Simulation summary

Cu4PdNiSn2 in Pmm2, -2% biaxial strain in the (001) plane
functional: PBEsol
atomic volume: 14 Å³/atom

hexagonal beryllium (Be) in P63/mmc
functional: PBEsol
lattice parameter a: 2.257 Å
cell length c: 3.562 Å
ρ: 1.905 g/cm3
average nearest-neighbor distance ⟨d_NN⟩: 2.207 Å
minimum Be–neighbor distance d_min: 2.207 Å
expt.: a = 2.286, c = 3.583 Å (hcp, 291 K), density 1.85 g/cm³ (α)

rhombohedral As2PbSn in R3m, -1.6% isotropic strain within the (0001) plane
functional: PBE+D3(BJ)
(0001) out-of-plane strain: 0.898 %

CoCu3 in P63/mmc
functional: PET-OMat-S (machine-learned potential)
C44: 49.10 GPa
Poisson's ratio (Voigt–Reuss–Hill average): 0.343
polycrystalline longitudinal sound velocity: 5.026 km/s
S-wave velocity of the polycrystalline material: 2.459 km/s
Debye temperature from elastic wave velocities: 363.0 K

orthorhombic LaNaO6Zr2 in Amm2
functional: MACE-MPA-0+D3(BJ) (machine-learned potential)
ΔE_f: -3.3 eV atom⁻¹

trigonal Se3TeW2 in P3m1, at p = 4 GPa
functional: rev-vdW-DF2
relative volume change: -6.748 %

Ta3C2Si in P63/mmc, -1% biaxial strain in the (0001) plane
functional: PBEsol
atomic volume: 13 Å³/atom

pyrite-type ruthenium ditelluride, +2% isotropic strain within the (001) plane
functional: PBE
remark: without LO-TO splitting
highest optical phonon frequency at Γ: 215 cm-1
expt.: unstrained RuTe2 (Pa-3): highest zone-centre phonon 247 cm⁻¹ (single crystal, 80 K, far-infrared reflectance peak)

Ga4Al3As7 in R3m, R3m order with 29% unlike pairs
functional: PBEsol
atomic volume: 23 Å³/atom

half-Heusler lithium zinc phosphide
functional: vdW-DF-C09
B_0: 71 GPa

orthorhombic Co2NbRu in Pmm2, +1% strain along the [100] axis, no transverse cell relaxation
functional: PBEsol
average DOS within approximately ±0.4 eV of the Fermi level: 1.087 states/eV per atom
strain energy: 1.217 meV/atom
uniaxial normal stress (compression negative): 3.679 GPa

monoclinic Nb2O10TaV in Pm
functional: PBE
ΔE_f: -2.6 eV atom⁻¹

trigonal Ba6MnO18Ti5 in P3m1
functional: r2SCAN
largest on-site spin moment: 2.870 μB

cubic tungsten trioxide (WO3) in Pm-3m
functional: PBEsol
lowest optical phonon frequency at Γ (imaginary shown as negative): -249.3 cm-1

rhombohedral CGeSi3 in R3m, +3.6% isotropic strain within the (0001) plane
functional: rSCAN
average DOS within approximately ±0.2 eV of the Fermi level: 0.051 states/eV per atom

monoclinic IrNiPt2Si4 in Pm
functional: PBE
remark: doubtful: it includes the strain energy of another functional's geometry
ΔE_f: -0.6 eV atom⁻¹

wurtzite gallium arsenide, +2.4% [0001] uniaxial strain
functional: MS2
strain energy: 5.920 meV/atom
uniaxial normal stress (compression negative): 3.432 GPa

TaNbN2 in Imm2
functional: PBEsol
average DOS within approximately ±0.2 eV of the Fermi level: 0.071 states/eV per atom

tetragonal CaO6PbRu2 in I-42m, lattice fixed to that of SrPbRu2O6
functional: LDA
average DOS within approximately ±0.2 eV of the Fermi level: 0.808 states/eV per atom
spin polarisation in the vicinity of the Fermi level: -25.92 %
largest on-site spin moment: 0.583 μB

hexagonal Mo3Te8V in P-6m2, (0001)-plane biaxial strain: +3%, cell clamped out of plane
functional: rev-vdW-DF2
net magnetic moment μ: 0.1 μB per atom

trigonal In2MoO6 in P-31m
functional: vdW-DF-C09
remark: doubtful
CBM effective mass: 1.06 m0

trigonal MgO2Zn in P3m1
functional: PBE+D3
atomic volume: 12 Å³/atom

rhombohedral AlSbSe2Te in R3m, lattice fixed to that of SbGaSe2Te
functional: LDA
computed energy band gap: 0.3 eV

GeSi5N8 in I-4, -2% biaxial strain in the (110) plane
functional: LDA
computed smallest direct gap: 3.792 eV